Simulation summary

DFT (PBEsol) gives trigonal Be2Zn2S3Se (space group #156) a formation energy of -0.8 eV per atom.
LDA+U gives orthorhombic Cs2RbMnO4 (space group #44) (spins up-up-down) a largest spin moment on one atom of 1.826 μB and an energy relative to the parallel start of 0.685 meV per Mn atom.
LDA (VWN) predicts that tetragonal AuHg2GaS4 (space group #121) has a computed band gap of 0.0 eV.
DFT (r2SCAN) predicts that VW3O8 (space group Immm) (-1.2% uniaxial strain along [001]) has a net magnetic moment of 0.1 μB per atom.
DFT (PBEsol) predicts that tetragonal Fe6PtPdNi2 (space group #99) (-1.5% biaxial strain in the (001) plane) has a volume of 12 Å³ per atom.
MS-B86bl predicts that tetragonal ZrAu4 (space group #87) (+2% biaxial strain in the (001) plane, other dimensions held) has a density of states within about 0.2 eV of the Fermi level of 0.348 states/eV per atom.
DFT (PBEsol) predicts that Ca3NiO4 (space group R-3c) has a net magnetic moment of 0.2 μB per atom.
DFT (PBEsol) gives triclinic CrNi2S4 (space group #2) (remark: not the ground state) a density of 4.965 g/cm³, a mean distance to the nearest neighbour of 2.235 Å, a lattice constant a of 3.585 Å, a lattice constant b of 5.604 Å, a lattice constant c of 5.695 Å and a mean distance from the Ni site to its 9 nearest neighbours of 2.589 Å.
DFT (PBEsol) predicts that Cs2NaYbCl6 (space group Fm-3m) (+2.4% biaxial strain in the (001) plane) (remark: doubtful) has a hole mass (harmonic mean over directions) of 1.798 m_e.
LAK predicts that monoclinic Lu2AlNbO7 (space group #8) (-0.8% biaxial strain in the (001) plane) (remark: doubtful) has a mean electron effective mass of 2.82 electron masses.
PET-OMat-S (machine-learned potential) predicts that BaWAs3 (space group C2/m) has a lowest optical phonon at the zone centre (negative if imaginary) of 49.75 cm⁻¹.
hybrid DFT (HSE06) gives monoclinic Fe9Al2Ga (space group #12) (C2/m order) (remark: doubtful: it includes the strain energy of another functional's geometry) a formation energy of 0.0 eV per atom.
PET-OMAD-S (machine-learned potential) predicts that B2 TiRu (space group Pm-3m) has a volume of 14 Å³ per atom. In experiments on TiRu (Pm-3m), the volume is 14.47 Å³/atom (diffraction).
r2SCAN+rVV10 gives a nanosheet of OsReO6 a net magnetic moment of 0.2 μB per atom.
MACE-MPA-0 (machine-learned potential) gives tetragonal FeCoAl2 (space group #141) a formation energy of -0.5 eV per atom.
DFT (PBEsol) gives trigonal MgZnTe2 (space group #156) a computed band gap of 1.5 eV.
PET-OMat-S (machine-learned potential) predicts that tetragonal WAu4 (space group #87) has a shear modulus (Hill average) of 17.53 GPa, a Young's modulus (Hill average) of 50.76 GPa, an elastic constant C11 of 187.8 GPa, an elastic constant C12 of 143.9 GPa, an elastic constant C13 of 158.7 GPa and an elastic constant C33 of 163.4 GPa.
hybrid DFT (HSE06) gives trigonal Mn3ZnSeTe3 (space group #156) (on the lattice of Cd3ZnSeTe3) a computed band gap of 1.3 eV.
DFT (r2SCAN) gives tetragonal Ba2Fe2O5 (space group #123) (remark: not the ground state) a net magnetic moment of 1.0 μB per atom.
PET-OMat-S (machine-learned potential) gives monoclinic MoTa2Nb4 (space group #12) a bulk modulus of 184 GPa.
DFT (r2SCAN) gives orthorhombic FeCoSi (space group #62) (at 7.5 GPa) a net magnetic moment of 1.1 μB per atom.
r2SCAN+D3(BJ) predicts that monoclinic C2N2O6S2 (space group #15) (at 1.5 GPa) has a longest distance from N to its first shell of neighbours of 1.279 Å and a change in volume of -7.592 %.
DFT (PBEsol) predicts that PdSn4 (space group Ccce) has a lattice constant a of 6.426 Å, a lattice constant b of 11.43 Å, a lattice constant c of 6.408 Å, a density of 8.200 g/cm³ and a mean distance to the nearest neighbour of 2.778 Å. Experiment gives it a = 6.442, b = 11.445, c = 6.389 Å (on the paper's own axes).
DFT (PBEsol) gives IrPd2 (space group Pnma) (on the lattice of CoPd2) a density of states within about 0.4 eV of the Fermi level of 1.329 states/eV per atom.